Simulation summary

Si$_2$GeSSe$_5$ (No. 156)
functional: DFT-r2SCAN
theoretical VBM–CBM gap: 0.36 eV

RbKCaSnO4 (P2/m), -3% biaxial strain in the (001) plane
functional: r²SCAN+rVV10+SOC
theoretical VBM–CBM gap: 3.05 eV

Hf$_2$ZrNbN$_4$ (No. 47)
functional: DFT-HSE06
theoretical VBM–CBM gap: 0.00 eV

In$_2$Al$_3$As$_2$Sb$_3$ (No. 160), at the lattice parameters of In$_2$Ga$_3$As$_2$Sb$_3$
functional: DFT-r2SCAN
remark: doubtful: the gap is so narrow that the bands may be crossed or inverted
theoretical VBM–CBM gap: 0.04 eV

CuPbAsO$_4$ (No. 2), -0.75% (001) biaxial strain
functional: DFT-HSE06
theoretical VBM–CBM gap: 3.33 eV

NbF$_2$Cl$_2$ (No. 13), at 4.5 gigapascals
functional: r²SCAN+D3(BJ)
theoretical VBM–CBM gap: 0.00 eV

PbCdSn2Se4 (P2/m), +0.8% biaxial strain in the (001) plane
functional: DFT-HSE06
theoretical VBM–CBM gap: 0.00 eV

MgGdCu$_2$ (No. 225)
functional: DFT-HSE06
theoretical VBM–CBM gap: 0.00 eV

silver(I) nitrate (No. 161)
functional: DFT-r2SCAN
theoretical VBM–CBM gap: 1.96 eV

CaRh$_3$SnGe (No. 187)
functional: PBEsol+DMFT
theoretical VBM–CBM gap: 0.00 eV

AuZn$_2$AlTe$_4$ (No. 121)
functional: optPBE-vdW
theoretical VBM–CBM gap: 0.51 eV

Au2ZnSnTe4 (I-4), on the lattice of Au2ZnGeTe4
functional: DFT-PBEsol
theoretical VBM–CBM gap: 0.00 eV

Y$_2$Fe$_2$CSi$_2$ (No. 12), at 4.5 gigapascals
functional: DFT-r2SCAN
theoretical VBM–CBM gap: 0.00 eV
experiment: Y2Fe2CSi2 (C2/m) at ambient pressure: band gap 0 eV (a metal, no gap)

MgSc2Ir (P4/mmm)
functional: HSE03+SOC
theoretical VBM–CBM gap: 0.00 eV

Ge$_7$C (No. 8)
functional: DFT-HSE06
theoretical VBM–CBM gap: 0.00 eV

V$_6$Pd$_2$CuAu (No. 38)
functional: DFT-PBEsol
remark: doubtful: it relaxed to a cell whose proportions differ from the given one's by over 8%
theoretical VBM–CBM gap: 0.00 eV

lanthanum sesquiselenide (No. 167)
functional: rMS-RPBEl
theoretical VBM–CBM gap: 2.62 eV
experiment: La2Se3 (I-43d): band gap 2.3 eV

VNiSi (C2/m)
functional: HSE03
theoretical VBM–CBM gap: 0.00 eV

Cu$_2$CdSnSSe$_3$ (No. 8)
functional: HISS
theoretical VBM–CBM gap: 1.35 eV

WSSe (No. 164), -1.6% (0001) biaxial strain
functional: HSE06+D3(BJ)
theoretical VBM–CBM gap: 1.43 eV
experiment: WSSe (P3m1): optical gap 1.84 eV (film, 1 layer, photoluminescence band centre)

MnPd$_7$ (No. 225), at the lattice parameters of MnFe$_7$
functional: WC
theoretical VBM–CBM gap: 0.00 eV

Cu$_2$Sn (No. 164)
functional: DFT-HSE06
theoretical VBM–CBM gap: 0.00 eV

ZrTi$_2$O$_6$ (No. 8), at 2.5 gigapascals
functional: DFT-HSE06
theoretical VBM–CBM gap: 4.76 eV

Cu3Au-type Pt$_3$In
functional: DFT-HSE06
theoretical VBM–CBM gap: 0.00 eV
experiment: band gap 0 eV (Cu3Au type, a metal, no gap)

beta-SrCN2 (R-3m)
functional: M05-2X
theoretical VBM–CBM gap: 6.74 eV

In$_3$BP$_3$As (No. 160)
functional: DFT-HSE06
theoretical VBM–CBM gap: 0.00 eV

HfTa$_2$W$_3$C$_6$ (No. 123), at the lattice parameters of HfTa$_2$Nb$_3$C$_6$
functional: DFT (LDA)
theoretical VBM–CBM gap: 0.00 eV

SnSe$_2$O$_6$ (No. 14)
functional: r²SCANh
theoretical VBM–CBM gap: 4.81 eV

B$_2$NP (No. 115)
functional: DSH
theoretical VBM–CBM gap: 2.21 eV

Al$_4$NP$_2$As (No. 160)
functional: r²SCAN0
theoretical VBM–CBM gap: 1.46 eV

L21 Fe2MnGa (Fm-3m)
functional: DFT-r2SCAN
remark: not the ground state
theoretical VBM–CBM gap: 0.00 eV

In$_2$BiPO$_8$ (No. 71)
functional: DFT-r2SCAN
theoretical VBM–CBM gap: 0.00 eV